Formula	Space group	Case	Functional	Remark	Result	measured
NiAs-type titanium monosulfide	-	+3% shear strain between [11-20] and [1-100]	vdW-DF2	without LO-TO splitting	highest Γ-point phonon frequency 304 cm^-1	-
MgBeAsH	P3m1	-	RPA@r2SCAN	-	enthalpy of formation -0.32 eV atom⁻¹	-
Mg2Sc2Cu	I4/mmm	-1% uniaxial strain along [100]	DFT (LDA)	-	N(E) within ~0.2 eV of EF 0.956 states/eV per atom	-
RuYNaH6	F-43m, cubic	-2.4% biaxial strain in the (111) plane, other dimensions held	DFT-r2SCAN	-	total (electronic + ionic) dielectric constant 10.9	-
HgMg2O3	I4/mmm, tetragonal	-	DFT (LDA)	-	N(E) within ~0.2 eV of EF 0.055 states/eV per atom	-
MoSrSe4	I41/a, tetragonal	-	DFT-r2SCAN	-	direction-averaged hole mass mh (harmonic mean) 1.019 m_0	-
cubic boron arsenide	-	-1% biaxial strain in the (110) plane	GFN1-xTB (tight binding)	without LO-TO splitting	highest Γ-point phonon frequency 725 cm^-1	unstrained BAs (zinc blende, F-43m): highest zone-centre phonon = 698 cm⁻¹ (single crystal, 294 K, Raman spectroscopy)
Co3Ge	Pm-3m	-	WC	-	N(E) within ~0.2 eV of EF 1.683 states/eV per atom; mean Fermi speed 1.355 10⁵ m/s; spin polarization near EF -75.91 %; highest spin magnetic moment among all atomic sites 1.082 Bohr magnetons	-
BiMgO3	R-3, rhombohedral	-	r2SCAN+D4	-	volume 13.4 Å³/atom	-
beta-MoB	Cmcm	-0.8% biaxial strain in the (001) plane	DFT-r2SCAN	without LO-TO splitting	highest Γ-point phonon frequency 686 cm^-1	-
Ga3AlAs2Sb2	Pmm2	-0.8% biaxial strain in the (100) plane	DFT-r2SCAN	without LO-TO splitting	highest Γ-point phonon frequency 359 cm^-1	-
lithium indium telluride (LiInTe2)	P-3m1, trigonal	-	DFT-PBEsol	doubtful: the gap is so narrow that the bands may be crossed or inverted	theoretical E_gap 0.13 eV	LiInTe2 (tetragonal, I-42d): band gap = 1.5 eV (direct)
ZrHfN2O	I4mm, tetragonal	-	DFT (LDA)	doubtful	direction-averaged hole mass mh (harmonic mean) 0.575 m_0	-
Ti3S5Se	Cm, monoclinic	on the lattice of Hf3S5Se	HSE06+D3(BJ)	-	theoretical E_gap 0.88 eV	-
BiCoS	Pmn21, orthorhombic	+1.5% biaxial strain in the (010) plane	DFT-PBEsol	-	lowest optical-branch frequency at the BZ center (negative for an imaginary mode) 82.32 cm^-1	-
LuTaSe4	C2/c	-	DFT-r2SCAN	-	density 7.671 g/cm3; average nearest-neighbor distance ⟨dNN⟩ 2.555 Å; unit-cell parameter a 8.103 Å; lattice parameter b 14.05 Å; c lattice constant 6.376 Å; angle between the a and c axes of the conventional cell 126.8 degrees	-
GaY3N	Pm-3m, cubic	-	SCAN	-	N(E) within ~0.2 eV of EF 0.375 states/eV per atom	-
La2N	P4/mmm, tetragonal	-	DFT (LDA)	-	N(E) within ~0.2 eV of EF 0.732 states/eV per atom; mean Fermi speed 4.766 10⁵ m/s	-
NbTi3CN3	P4mm, tetragonal	-	DFT-HSE06	-	enthalpy of formation -1.47 eV atom⁻¹	-
Hg7SeTe6	R3m	-	Stillinger-Weber (force field)	-	modulus of rigidity (Hill average) 14.87 GPa; E_VRH 40.04 GPa; c11 65.36 GPa; c12 33.84 GPa; c13 31.32 GPa; c33 67.52 GPa	-
TiNbCN	R3m, rhombohedral	-	RPA@r2SCAN	-	enthalpy of formation -1.14 eV atom⁻¹	-
RhMgSb	F-43m, cubic	-	PET-OMat-S (machine-learned potential)	-	bulk modulus K 91 GPa	-
strontium hexafluorotitanate (SrTiF6)	R-3m, rhombohedral	-2.25% biaxial strain in the (0001) plane, other dimensions held	DFT-r2SCAN	without LO-TO splitting	highest Γ-point phonon frequency 655 cm^-1	-
Nb4C2SeSTe2	Cm, monoclinic	+1% biaxial strain in the (100) plane	rVV10	-	volume 18.9 Å³/atom	-
MgLiRbSe2	I-4m2, tetragonal	-	DD-RSH-CAM	-	theoretical E_gap 4.41 eV	-
Al3Au5CoZr3	Imm2, orthorhombic	-	PET-OMat-S (machine-learned potential)	-	volume 17.6 Å³/atom	-
MgZn4O5	I-4	-	SevenNet-l3i5 (machine-learned potential)	-	modulus of rigidity (Hill average) 39.88 GPa; E_VRH 108.5 GPa; c11 170.8 GPa; c12 99.54 GPa; c13 116.0 GPa; c33 154.2 GPa	-
Ba3P2Se8	R-3m	-	r2SCAN+D3(BJ)-ATM	-	volume 29.0 Å³/atom	-
AlGa7As7Sb	R3m, rhombohedral	-	DFT-PBEsol	-	enthalpy of formation -0.29 eV atom⁻¹	-
RhNb	Pm-3m, cubic	-	MACE-MPA-0 (machine-learned potential)	without LO-TO splitting	highest Γ-point phonon frequency 46 cm^-1	-
Zr6C5	C2/m	on the lattice of Ti6C5	DFT-PBEsol	-	bulk resistivity at room temperature 11.9 uOhm cm	-
TlLiZn3O4	Cm	-	DFT-r2SCAN	-	direction-averaged hole mass mh (harmonic mean) 0.875 m_0	-